According to HSE, dolomite-type CaSnB2O6 has a mean atomic volume of 11 A^3/atom. Experimentally, it has a volume of 10.96 Å³/atom (diffraction).